Calculated properties

Compound  Space group  Case  Functional  Remark  Result  expt.
trigonal Rh₂SrO₆  #162  (11-20) surface, 7.8 Å film  r2SCAN+D3(BJ)-ATM  -  electron work function 5.78 eV  -
Ca4SnGeTe6  C2/m  -  DFT (r2SCAN)  -  formation energy per atom -1.29 eV atom⁻¹  -
Mn2Ru4SbAs  P4/mmm  -  DFT (PBEsol)  -  mean atomic volume 13.9 Å^3/atom  -
Ca6Mg5Al  C2/m  neutral Mg vacancy (site 3 of 3), 24-atom cell  DFT (r2SCAN)  -  mean radial displacement of the defect's first coordination shell (positive outward) 0.006 Å; maximum change in position of a host atom 0.158 Å  -
orthorhombic Ga₃ZnY₄  #44  (100) surface, 6.0 Å film  PET-OMAD-S (machine-learned potential)  -  surface energy per unit area 1.13 J m⁻²  -
VCr5Pd2  P-4m2  -  hybrid DFT (HSE06)  doubtful: this method may have relaxed the cell to another structure than the given one  density of states N(E) averaged over approximately E_F ± 0.4 eV 0.611 states/eV per atom; mixing energy relative to V₃Pd and Cr₃Pd in the Pm-3n structure -61.08 meV per atom  -
hexagonal PdSrSb  #194  (11-20) surface, 11.2 Å film  DFT (r2SCAN)  -  electron work function 4.01 eV  -
tetragonal Sn₂Cu₂Pr  #129  -  MACE-MPA-0 (machine-learned potential)  -  formation energy per atom -0.43 eV atom⁻¹  -
tetragonal CrFeYSi₂  #119  -  DFT (PBEsol)  -  second-order elastic constant C12 130.4 GPa; second-order elastic constant C13 101.7 GPa; second-order elastic constant C33 216.7 GPa; second-order elastic constant C44 87.94 GPa; Voigt-Reuss-Hill Poisson ratio ν_VRH 0.291; polycrystalline P-wave velocity 6.504 km/s  -
monoclinic BiSb₃SeTe₅  #6  -  HSE06+D3  -  mean atomic volume 31.9 Å^3/atom  -
MnSi2  I4/mmm  (001) surface, 11.0 Å film  DFT (PBEsol)  -  density of states N(E) averaged over approximately E_F ± 0.2 eV 0.579 states/eV per atom; spin polarization P close to the Fermi level 28.77 %; maximum spin magnetic moment on a single atom 0.926 μ_B; magneto-crystalline anisotropy energy per atom (positive values indicate an easy axis) 0.003 meV per atom; areal magnetocrystalline anisotropy energy density of the film (easy axis positive) 0.038 mJ/m²; orbital moment m_orb of the most strongly magnetic element 0.000 μ_B  -
Si5Ge3N16  P-1  -  hybrid DFT (HSE06)  -  mixing energy relative to SiN₂ and GeN₂ in the Pa-3 structure 17.23 meV per atom  -
tetragonal Ni₆RhW  #139  -  DFT (PBEsol)  -  mean atomic volume 11.4 Å^3/atom  -
ZrSn2Se6  P-31m  -  rVV10  doubtful: it relaxed to a cell whose proportions differ from the given one's by over 8%  second-order elastic constant C33 33.36 GPa; second-order elastic constant C44 7.41 GPa; Voigt-Reuss-Hill Poisson ratio ν_VRH 0.326  -
monoclinic vanadium sesquioxide  #12  -  DFT (r2SCAN)  -  mean atomic volume 9.6 Å^3/atom  V2O3 (R-3c): volume 9.86 Å³/atom (diffraction)
tetragonal Ga₃In₄Sb₇  #119  zinc at the gallium position (site 2 of 2), 1 in 6  DFT-LDA  doubtful: it includes the strain energy of another functional's geometry  substitution energy 0.43 eV  -
orthorhombic AlCuNi  #63  -  hybrid DFT (HSE06)  -  density of states N(E) averaged over approximately E_F ± 0.2 eV 0.206 states/eV per atom  -
monoclinic Ga₇P₂As₂Sb₃  #8  neutral gallium vacancy (site 6 of 7), 42-atom cell  DFT-LDA  doubtful  total spin moment per cell 0.000 μ_B; maximum spin magnetic moment on a single atom 0.000 μ_B  -
trigonal Ni₈Co₃Fe  #162  copper at the nickel position (next to 3 Fe and 9 Ni), 1 in 24  DFT (r2SCAN)  -  unit-cell edge length a 4.274 Å; c lattice constant 8.096 Å; ⟨d_NN⟩ (dopant site, 12-fold coordination) 2.482 Å; ΔV_atom/V_atom 0.241 %  -
KNi2TeSe  Cmcm  -  DFT (PBEsol)  -  formation energy per atom -0.46 eV atom⁻¹  -
CaPb3Ge2O8  C2  -  hybrid DFT (HSE06)  -  highest Γ-point phonon frequency of the simulation cell 781.9 cm⁻¹  -
trigonal Ir₂Ba₄O₉  #164  arsenic at the oxygen position (6-fold site), 1 in 18  DFT (r2SCAN)  -  density of states N(E) averaged over approximately E_F ± 0.4 eV 0.325 states/eV per atom; spin polarization P close to the Fermi level -45.59 %; total spin moment per cell 4.997 μ_B; maximum spin magnetic moment on a single atom 0.919 μ_B  -
orthorhombic NiPuC₂  #38  -  DFT (r2SCAN)  -  mean atomic volume 12.7 Å^3/atom  -
orthorhombic Sn₃Pd₆Sr₃As₂P  #42  -  PET-MAD-S 1.6 (machine-learned potential)  -  formation energy per atom -0.80 eV atom⁻¹  -